Computed values

We ran r²SCAN on Zr3GeO8 (I-42m) and found that its a-axis lattice thermal conductivity at 300 K (r2SCAN, phonon BTE) is 4.91 W/m·K, its lattice contribution to the thermal conductivity along b at 300 K (Boltzmann transport, r2SCAN meta-GGA) is 4.91 W/m·K, its lattice thermal conductivity κ_L in the c direction at 300 K from the phonon BTE with the r2SCAN functional is 3.91 W/m·K, its MFP below which phonons contribute 50% of κ_lat at 300 K (r²SCAN, BTE) is 10.1 nm, its isotropic average of the lattice thermal conductivity tensor at 300 K without isotopic disorder (phonon Boltzmann equation, r2SCAN meta-GGA) is 4.61 W/m·K and its relative weight of four-phonon processes in the scattering of heat-conducting phonons at 300 K (r2SCAN Boltzmann transport) is 7.7 %. We ran r²SCAN on Mg5OS4 (I-4m2) and found that its a-axis lattice thermal conductivity at 300 K (r2SCAN, phonon BTE) is 11.40 W/m·K, its lattice contribution to the thermal conductivity along b at 300 K (Boltzmann transport, r2SCAN meta-GGA) is 11.40 W/m·K, its lattice thermal conductivity κ_L in the c direction at 300 K from the phonon BTE with the r2SCAN functional is 5.30 W/m·K, its MFP below which phonons contribute 50% of κ_lat at 300 K (r²SCAN, BTE) is 24.1 nm, its isotropic average of the lattice thermal conductivity tensor at 300 K without isotopic disorder (phonon Boltzmann equation, r2SCAN meta-GGA) is 9.60 W/m·K and its relative weight of four-phonon processes in the scattering of heat-conducting phonons at 300 K (r2SCAN Boltzmann transport) is 16.2 %. We ran r²SCAN on SmAgO2 (R-3m) and found that its a-axis lattice thermal conductivity at 300 K (r2SCAN, phonon BTE) is 8.36 W/m·K, its lattice contribution to the thermal conductivity along b at 300 K (Boltzmann transport, r2SCAN meta-GGA) is 8.36 W/m·K, its lattice thermal conductivity κ_L in the c direction at 300 K from the phonon BTE with the r2SCAN functional is 8.14 W/m·K, its MFP below which phonons contribute 50% of κ_lat at 300 K (r²SCAN, BTE) is 23.5 nm, its isotropic average of the lattice thermal conductivity tensor at 300 K without isotopic disorder (phonon Boltzmann equation, r2SCAN meta-GGA) is 8.42 W/m·K and its relative weight of four-phonon processes in the scattering of heat-conducting phonons at 300 K (r2SCAN Boltzmann transport) is 23.8 %. When Sr3Rh(CN)3 (P6_3/m) is calculated with r²SCAN, the a-axis lattice thermal conductivity at 300 K (r2SCAN, phonon BTE) is 1.41 W/m·K, the lattice contribution to the thermal conductivity along b at 300 K (Boltzmann transport, r2SCAN meta-GGA) is 1.41 W/m·K, the lattice thermal conductivity κ_L in the c direction at 300 K from the phonon BTE with the r2SCAN functional is 2.49 W/m·K, the MFP below which phonons contribute 50% of κ_lat at 300 K (r²SCAN, BTE) is 21.9 nm, the isotropic average of the lattice thermal conductivity tensor at 300 K without isotopic disorder (phonon Boltzmann equation, r2SCAN meta-GGA) is 1.77 W/m·K and the relative weight of four-phonon processes in the scattering of heat-conducting phonons at 300 K (r2SCAN Boltzmann transport) is 30.0 %. When PbBi2Se4 (R-3m) is calculated with r2SCAN+rVV10, the a-axis lattice thermal conductivity at 300 K (r2SCAN, phonon BTE) is 1.72 W/m·K, the lattice contribution to the thermal conductivity along b at 300 K (Boltzmann transport, r2SCAN meta-GGA) is 1.72 W/m·K, the lattice thermal conductivity κ_L in the c direction at 300 K from the phonon BTE with the r2SCAN functional is 0.63 W/m·K, the MFP below which phonons contribute 50% of κ_lat at 300 K (r²SCAN, BTE) is 23.7 nm, the isotropic average of the lattice thermal conductivity tensor at 300 K without isotopic disorder (phonon Boltzmann equation, r2SCAN meta-GGA) is 1.36 W/m·K and the relative weight of four-phonon processes in the scattering of heat-conducting phonons at 300 K (r2SCAN Boltzmann transport) is 7.5 %. When AgPN2 (I-42d) is calculated with r²SCAN, the a-axis lattice thermal conductivity at 300 K (r2SCAN, phonon BTE) is 15.03 W/m·K, the lattice contribution to the thermal conductivity along b at 300 K (Boltzmann transport, r2SCAN meta-GGA) is 15.03 W/m·K, the lattice thermal conductivity κ_L in the c direction at 300 K from the phonon BTE with the r2SCAN functional is 14.66 W/m·K, the MFP below which phonons contribute 50% of κ_lat at 300 K (r²SCAN, BTE) is 119.3 nm, the isotropic average of the lattice thermal conductivity tensor at 300 K without isotopic disorder (phonon Boltzmann equation, r2SCAN meta-GGA) is 14.96 W/m·K and the relative weight of four-phonon processes in the scattering of heat-conducting phonons at 300 K (r2SCAN Boltzmann transport) is 21.0 %. When Sr2CaP2 (Cmc2_1) is calculated with r2SCAN+rVV10, the a-axis lattice thermal conductivity at 300 K (r2SCAN, phonon BTE) is 2.34 W/m·K, the lattice contribution to the thermal conductivity along b at 300 K (Boltzmann transport, r2SCAN meta-GGA) is 1.74 W/m·K, the lattice thermal conductivity κ_L in the c direction at 300 K from the phonon BTE with the r2SCAN functional is 1.79 W/m·K, the MFP below which phonons contribute 50% of κ_lat at 300 K (r²SCAN, BTE) is 40.5 nm, the isotropic average of the lattice thermal conductivity tensor at 300 K without isotopic disorder (phonon Boltzmann equation, r2SCAN meta-GGA) is 1.96 W/m·K and the relative weight of four-phonon processes in the scattering of heat-conducting phonons at 300 K (r2SCAN Boltzmann transport) is 5.0 %. When CdGaSbTe (R3m) is calculated with r2SCAN+rVV10, the a-axis lattice thermal conductivity at 300 K (r2SCAN, phonon BTE) is 7.38 W/m·K, the lattice contribution to the thermal conductivity along b at 300 K (Boltzmann transport, r2SCAN meta-GGA) is 7.38 W/m·K, the lattice thermal conductivity κ_L in the c direction at 300 K from the phonon BTE with the r2SCAN functional is 5.85 W/m·K, the MFP below which phonons contribute 50% of κ_lat at 300 K (r²SCAN, BTE) is 52.2 nm, the isotropic average of the lattice thermal conductivity tensor at 300 K without isotopic disorder (phonon Boltzmann equation, r2SCAN meta-GGA) is 7.00 W/m·K and the relative weight of four-phonon processes in the scattering of heat-conducting phonons at 300 K (r2SCAN Boltzmann transport) is 21.0 %. When CaMg2N2 (P-3m1) is calculated with r²SCAN, the a-axis lattice thermal conductivity at 300 K (r2SCAN, phonon BTE) is 16.31 W/m·K, the lattice contribution to the thermal conductivity along b at 300 K (Boltzmann transport, r2SCAN meta-GGA) is 16.31 W/m·K, the lattice thermal conductivity κ_L in the c direction at 300 K from the phonon BTE with the r2SCAN functional is 12.80 W/m·K, the MFP below which phonons contribute 50% of κ_lat at 300 K (r²SCAN, BTE) is 25.6 nm, the isotropic average of the lattice thermal conductivity tensor at 300 K without isotopic disorder (phonon Boltzmann equation, r2SCAN meta-GGA) is 15.57 W/m·K and the relative weight of four-phonon processes in the scattering of heat-conducting phonons at 300 K (r2SCAN Boltzmann transport) is 6.7 %. We ran r²SCAN on ordered Sn0.5Ge0.5O2 (Cmmm) and found that its a-axis lattice thermal conductivity at 300 K (r2SCAN, phonon BTE) is 35.43 W/m·K, its lattice contribution to the thermal conductivity along b at 300 K (Boltzmann transport, r2SCAN meta-GGA) is 25.81 W/m·K, its lattice thermal conductivity κ_L in the c direction at 300 K from the phonon BTE with the r2SCAN functional is 38.65 W/m·K, its MFP below which phonons contribute 50% of κ_lat at 300 K (r²SCAN, BTE) is 68.3 nm, its isotropic average of the lattice thermal conductivity tensor at 300 K without isotopic disorder (phonon Boltzmann equation, r2SCAN meta-GGA) is 34.60 W/m·K and its relative weight of four-phonon processes in the scattering of heat-conducting phonons at 300 K (r2SCAN Boltzmann transport) is 3.6 %. We ran r²SCAN on Mg2SiO4 (Fd-3m) and found that its a-axis lattice thermal conductivity at 300 K (r2SCAN, phonon BTE) is 33.37 W/m·K, its lattice contribution to the thermal conductivity along b at 300 K (Boltzmann transport, r2SCAN meta-GGA) is 33.37 W/m·K, its lattice thermal conductivity κ_L in the c direction at 300 K from the phonon BTE with the r2SCAN functional is 33.37 W/m·K, its MFP below which phonons contribute 50% of κ_lat at 300 K (r²SCAN, BTE) is 60.7 nm, its isotropic average of the lattice thermal conductivity tensor at 300 K without isotopic disorder (phonon Boltzmann equation, r2SCAN meta-GGA) is 34.49 W/m·K and its relative weight of four-phonon processes in the scattering of heat-conducting phonons at 300 K (r2SCAN Boltzmann transport) is 3.4 %. Experiment gives Mg2SiO4 (forsterite, Pnma) a thermal conductivity of 5.573 W/(m K) and a thermal conductivity of 5.12 W/(m K) (average over directions). We ran r²SCAN on Y2TeS2 (Immm) and found that its a-axis lattice thermal conductivity at 300 K (r2SCAN, phonon BTE) is 6.10 W/m·K, its lattice contribution to the thermal conductivity along b at 300 K (Boltzmann transport, r2SCAN meta-GGA) is 5.99 W/m·K, its lattice thermal conductivity κ_L in the c direction at 300 K from the phonon BTE with the r2SCAN functional is 3.91 W/m·K, its MFP below which phonons contribute 50% of κ_lat at 300 K (r²SCAN, BTE) is 25.6 nm, its isotropic average of the lattice thermal conductivity tensor at 300 K without isotopic disorder (phonon Boltzmann equation, r2SCAN meta-GGA) is 5.40 W/m·K and its relative weight of four-phonon processes in the scattering of heat-conducting phonons at 300 K (r2SCAN Boltzmann transport) is 21.2 %. When chalcopyrite ZnSiAs2 (I-42d) is calculated with r2SCAN+rVV10, the a-axis lattice thermal conductivity at 300 K (r2SCAN, phonon BTE) is 23.60 W/m·K, the lattice contribution to the thermal conductivity along b at 300 K (Boltzmann transport, r2SCAN meta-GGA) is 23.60 W/m·K, the lattice thermal conductivity κ_L in the c direction at 300 K from the phonon BTE with the r2SCAN functional is 21.20 W/m·K, the MFP below which phonons contribute 50% of κ_lat at 300 K (r²SCAN, BTE) is 266.6 nm, the isotropic average of the lattice thermal conductivity tensor at 300 K without isotopic disorder (phonon Boltzmann equation, r2SCAN meta-GGA) is 23.74 W/m·K and the relative weight of four-phonon processes in the scattering of heat-conducting phonons at 300 K (r2SCAN Boltzmann transport) is 10.2 %. As measured, ZnSiAs2 (I-42d) has a thermal conductivity of 0.14 W/(cm K) (300 K) and a thermal conductivity of 14 W/(m K) (298 K). We ran r²SCAN on Mg2ZnS3 (Cc) and found that its a-axis lattice thermal conductivity at 300 K (r2SCAN, phonon BTE) is 13.55 W/m·K, its lattice contribution to the thermal conductivity along b at 300 K (Boltzmann transport, r2SCAN meta-GGA) is 11.67 W/m·K, its lattice thermal conductivity κ_L in the c direction at 300 K from the phonon BTE with the r2SCAN functional is 13.73 W/m·K, its MFP below which phonons contribute 50% of κ_lat at 300 K (r²SCAN, BTE) is 112.0 nm, its isotropic average of the lattice thermal conductivity tensor at 300 K without isotopic disorder (phonon Boltzmann equation, r2SCAN meta-GGA) is 13.34 W/m·K and its relative weight of four-phonon processes in the scattering of heat-conducting phonons at 300 K (r2SCAN Boltzmann transport) is 7.6 %. When SrCa2O3 (P-3m1) is calculated with r²SCAN, the a-axis lattice thermal conductivity at 300 K (r2SCAN, phonon BTE) is 9.51 W/m·K, the lattice contribution to the thermal conductivity along b at 300 K (Boltzmann transport, r2SCAN meta-GGA) is 9.51 W/m·K, the lattice thermal conductivity κ_L in the c direction at 300 K from the phonon BTE with the r2SCAN functional is 8.26 W/m·K, the MFP below which phonons contribute 50% of κ_lat at 300 K (r²SCAN, BTE) is 31.6 nm, the isotropic average of the lattice thermal conductivity tensor at 300 K without isotopic disorder (phonon Boltzmann equation, r2SCAN meta-GGA) is 9.18 W/m·K and the relative weight of four-phonon processes in the scattering of heat-conducting phonons at 300 K (r2SCAN Boltzmann transport) is 6.6 %. We ran r²SCAN on RaSc2F8 (C2/m) and found that its a-axis lattice thermal conductivity at 300 K (r2SCAN, phonon BTE) is 2.69 W/m·K, its lattice contribution to the thermal conductivity along b at 300 K (Boltzmann transport, r2SCAN meta-GGA) is 2.12 W/m·K, its lattice thermal conductivity κ_L in the c direction at 300 K from the phonon BTE with the r2SCAN functional is 2.93 W/m·K, its MFP below which phonons contribute 50% of κ_lat at 300 K (r²SCAN, BTE) is 8.4 nm, its isotropic average of the lattice thermal conductivity tensor at 300 K without isotopic disorder (phonon Boltzmann equation, r2SCAN meta-GGA) is 2.56 W/m·K and its relative weight of four-phonon processes in the scattering of heat-conducting phonons at 300 K (r2SCAN Boltzmann transport) is 6.0 %. When stannite-type Ag2ZnSnS4 is calculated with r²SCAN, the a-axis lattice thermal conductivity at 300 K (r2SCAN, phonon BTE) is 1.59 W/m·K, the lattice contribution to the thermal conductivity along b at 300 K (Boltzmann transport, r2SCAN meta-GGA) is 1.59 W/m·K, the lattice thermal conductivity κ_L in the c direction at 300 K from the phonon BTE with the r2SCAN functional is 0.87 W/m·K, the MFP below which phonons contribute 50% of κ_lat at 300 K (r²SCAN, BTE) is 7.4 nm, the isotropic average of the lattice thermal conductivity tensor at 300 K without isotopic disorder (phonon Boltzmann equation, r2SCAN meta-GGA) is 1.36 W/m·K and the relative weight of four-phonon processes in the scattering of heat-conducting phonons at 300 K (r2SCAN Boltzmann transport) is 31.9 %. When 1T-SnSe2 (P-3m1) is calculated with r2SCAN+rVV10, the a-axis lattice thermal conductivity at 300 K (r2SCAN, phonon BTE) is 9.73 W/m·K, the lattice contribution to the thermal conductivity along b at 300 K (Boltzmann transport, r2SCAN meta-GGA) is 9.73 W/m·K, the lattice thermal conductivity κ_L in the c direction at 300 K from the phonon BTE with the r2SCAN functional is 1.53 W/m·K, the MFP below which phonons contribute 50% of κ_lat at 300 K (r²SCAN, BTE) is 31.7 nm, the isotropic average of the lattice thermal conductivity tensor at 300 K without isotopic disorder (phonon Boltzmann equation, r2SCAN meta-GGA) is 7.13 W/m·K and the relative weight of four-phonon processes in the scattering of heat-conducting phonons at 300 K (r2SCAN Boltzmann transport) is 5.0 %. In the lab, it shows a thermal conductivity of 6.9 W/(m K) (single crystal, in the basal plane, 300 K, laser flash) and a thermal conductivity of 0.9 W/(m K) (single crystal, along c, 300 K, laser flash). When Cu2HgSnSeS3 (Cm) is calculated with r²SCAN (remark: without scattering by electrons), the a-axis lattice thermal conductivity at 300 K (r2SCAN, phonon BTE) is 1.91 W/m·K, the lattice contribution to the thermal conductivity along b at 300 K (Boltzmann transport, r2SCAN meta-GGA) is 1.98 W/m·K, the lattice thermal conductivity κ_L in the c direction at 300 K from the phonon BTE with the r2SCAN functional is 1.56 W/m·K, the isotropic average of the lattice thermal conductivity tensor at 300 K without isotopic disorder (phonon Boltzmann equation, r2SCAN meta-GGA) is 1.78 W/m·K and the largest eigenvalue of κ_lat (r2SCAN, phonon BTE, T = 300 K) is 1.98 W/m·K. When delafossite CuGaO2 (R-3m) is calculated with r²SCAN, the a-axis lattice thermal conductivity at 300 K (r2SCAN, phonon BTE) is 23.65 W/m·K, the lattice contribution to the thermal conductivity along b at 300 K (Boltzmann transport, r2SCAN meta-GGA) is 23.65 W/m·K, the lattice thermal conductivity κ_L in the c direction at 300 K from the phonon BTE with the r2SCAN functional is 43.79 W/m·K, the MFP below which phonons contribute 50% of κ_lat at 300 K (r²SCAN, BTE) is 134.1 nm, the isotropic average of the lattice thermal conductivity tensor at 300 K without isotopic disorder (phonon Boltzmann equation, r2SCAN meta-GGA) is 30.92 W/m·K and the relative weight of four-phonon processes in the scattering of heat-conducting phonons at 300 K (r2SCAN Boltzmann transport) is 13.3 %. When ordered Mg0.5Zn0.5S (P-4m2) is calculated with r²SCAN, the a-axis lattice thermal conductivity at 300 K (r2SCAN, phonon BTE) is 18.96 W/m·K, the lattice contribution to the thermal conductivity along b at 300 K (Boltzmann transport, r2SCAN meta-GGA) is 18.96 W/m·K, the lattice thermal conductivity κ_L in the c direction at 300 K from the phonon BTE with the r2SCAN functional is 15.10 W/m·K, the MFP below which phonons contribute 50% of κ_lat at 300 K (r²SCAN, BTE) is 99.4 nm, the isotropic average of the lattice thermal conductivity tensor at 300 K without isotopic disorder (phonon Boltzmann equation, r2SCAN meta-GGA) is 18.61 W/m·K and the relative weight of four-phonon processes in the scattering of heat-conducting phonons at 300 K (r2SCAN Boltzmann transport) is 9.3 %. When SmVO4 (I4_1/amd) is calculated with r²SCAN, the a-axis lattice thermal conductivity at 300 K (r2SCAN, phonon BTE) is 8.14 W/m·K, the lattice contribution to the thermal conductivity along b at 300 K (Boltzmann transport, r2SCAN meta-GGA) is 8.14 W/m·K, the lattice thermal conductivity κ_L in the c direction at 300 K from the phonon BTE with the r2SCAN functional is 10.39 W/m·K, the MFP below which phonons contribute 50% of κ_lat at 300 K (r²SCAN, BTE) is 42.9 nm, the isotropic average of the lattice thermal conductivity tensor at 300 K without isotopic disorder (phonon Boltzmann equation, r2SCAN meta-GGA) is 8.98 W/m·K and the relative weight of four-phonon processes in the scattering of heat-conducting phonons at 300 K (r2SCAN Boltzmann transport) is 6.9 %. When Na2ZnSnO4 (P2/m) is calculated with r²SCAN, the a-axis lattice thermal conductivity at 300 K (r2SCAN, phonon BTE) is 5.41 W/m·K, the lattice contribution to the thermal conductivity along b at 300 K (Boltzmann transport, r2SCAN meta-GGA) is 7.69 W/m·K, the lattice thermal conductivity κ_L in the c direction at 300 K from the phonon BTE with the r2SCAN functional is 4.12 W/m·K, the MFP below which phonons contribute 50% of κ_lat at 300 K (r²SCAN, BTE) is 17.0 nm, the isotropic average of the lattice thermal conductivity tensor at 300 K without isotopic disorder (phonon Boltzmann equation, r2SCAN meta-GGA) is 5.73 W/m·K and the relative weight of four-phonon processes in the scattering of heat-conducting phonons at 300 K (r2SCAN Boltzmann transport) is 10.1 %. We ran r²SCAN on ordered AgGa0.5Al0.5S2 (I-4) and found that its a-axis lattice thermal conductivity at 300 K (r2SCAN, phonon BTE) is 1.04 W/m·K, its lattice contribution to the thermal conductivity along b at 300 K (Boltzmann transport, r2SCAN meta-GGA) is 1.04 W/m·K, its lattice thermal conductivity κ_L in the c direction at 300 K from the phonon BTE with the r2SCAN functional is 0.83 W/m·K, its MFP below which phonons contribute 50% of κ_lat at 300 K (r²SCAN, BTE) is 14.4 nm, its isotropic average of the lattice thermal conductivity tensor at 300 K without isotopic disorder (phonon Boltzmann equation, r2SCAN meta-GGA) is 0.97 W/m·K and its relative weight of four-phonon processes in the scattering of heat-conducting phonons at 300 K (r2SCAN Boltzmann transport) is 32.2 %.